{"compound": "NiAs-type IrSn", "method": "PBEsol", "volume [A^3/atom]": 19, "measured": "volume = 19.05 Å³/atom (diffraction)"}